Simulation summary

crystal	symmetry	functional	B0 [GPa]	observed
Ti11SnO24	P-31m	r²SCAN	215	-
RbMgSb	P63/mmc	r²SCAN	22	-
Al8OsW11O48	P1	r²SCAN	45	-
ZrPtAu	No. 115	r²SCAN	182	-
ordered Rb₀.₅Na₁.₅O	No. 166	r2SCAN+rVV10	24	-
NiThN₂	No. 123	r²SCAN	218	-
Na2Sn3O7	P-1	r²SCAN	73	-
RbCuSiTe2Se	C2221	r2SCAN+rVV10	19	-
Hf₂ZrO₆	No. 162	r²SCAN	209	-
ZnV7O17	P-1	r2SCAN+U	48	-
TlCu₃S₂	No. 164	r2SCAN+rVV10	26	-
HfGe2O6	P42/mnm	r²SCAN	238	-
body-centered cubic niobium	-	r²SCAN	176	bulk modulus = 170.7 GPa (298 K, ultrasonic pulse superposition)
Ba8Bi4Rh3IrO20	P1	r2SCAN+rVV10	89	-
Zr₂SiAs₃	No. 115	r²SCAN	120	-
half-Heusler LiCdP	F-43m	r2SCAN+rVV10	61	-
La₃BiN	No. 63	r2SCAN+rVV10	57	-
Zr₃O₃N₂	No. 5	r²SCAN	165	-
Li₂AlNbO₄	No. 194	r²SCAN	161	-
Ca₃In₂Te₄	No. 164	r²SCAN	34	-
GdB3O6	R3	r²SCAN	181	-
cadmium silicon phosphide	No. 33	r2SCAN+rVV10	85	CdSiP2 (chalcopyrite, I-42d): bulk modulus = 97 GPa
SrLaBiTe	No. 123	r2SCAN+rVV10	45	-
CaRh₂Ga₂	No. 70	r²SCAN	91	-